First-principles data

Compound	Symmetry	Case	Functional	Volume [Å³/atom]	experimental value
In8AuAg3	#72	-	DFT (r2SCAN)	22.4	-
GaSb	Pa-3	-	DFT (r2SCAN)	26.5	-
C4H9NO4Te	#7	-	HSE06+D3	10.4	-
Cr2Ta4C3	#156	-	r²SCAN+rVV10	12.4	-
CrMo6Ti	#65	-	HISS	14.8	-
C6H10INO2	#2	at 8 GPa	HSE06+D3(BJ)	7.5	C6H10INO2 (P-1) at ambient pressure: volume = 10.57 Å³/atom (293 K, diffraction)
BaYPb	I4/mmm	-	PET-MAD-S 1.6 (machine-learned potential)	37.7	-
SnSi3C2Ge2	#8	-	PET-OMat-S (machine-learned potential)	16.5	-